Calculated properties

Ba2CdAs2 [Cmc21] by r2SCAN -> volumetric mass density 5.42 g/cm³, ΔE vs. competing phases -70 meV per atom, cohesive energy (E_coh) 3.34 eV per atom
InTi3N2 [P63/mmc], (20-21) surface by r2SCAN -> E_surf 1.6 J m⁻²
CdSb2O4 [P42/mbc] by a hybrid's calculation of manganese's light (HSE06 ΔSCF on r²SCAN+U's structure, scaled to measurement) -> photon energy of Mn(II) emission 1.754 eV
Pd3Au13 [Amm2], (111) surface by r2SCAN -> E_surf 1.0 J m⁻²
InSnBi [Pnma], (101) surface by r²SCAN+rVV10 -> E_surf 0.4 J m⁻²
Ag2HgSiTe2S2 [C2] by DD-RSH-CAM with spin-orbit coupling -> offset of the lowest direct gap above the band gap calculated with DD-RSH-CAM 0.02 eV
Lu2ZrO5 [Cmcm], Br interstitial defect by r2SCAN -> binding energy of an extra bromine atom to the host lattice -2.04 eV, partial atomic volume of a single added Br atom 4.7 Å^3, change in total magnetic moment of the cell on adding one Br atom 1 μB
CdGaAsS [R3m], (11-20) surface by r²SCAN+rVV10 -> χ (semilocal DFT) 4.29 eV, ionisation energy I at the semilocal level 5.45 eV
perovskite BaZrS3 [Pnma] by r²SCAN+rVV10 -> ΔEf -2.2 eV per atom
Ti3Ta2C4 [C2/m] by r2SCAN -> elongation of the equilibrium crystal habit 1.1, Wulff shape flatness 1.03, Wulff area fraction of the main facet family 65 %, weighted surface energy γ̄ (Wulff shape) 2.121 J m⁻², E_form (5 nm NP) -0.662 eV per atom, Wulff shape sphericity Ψ 0.82
Nd5Te7 [C2/m], (31-1) surface by r²SCAN+rVV10 -> work function φ 3.6 eV
WPd4 [R-3m], (0001) surface by r2SCAN -> E_surf 1.4 J m⁻²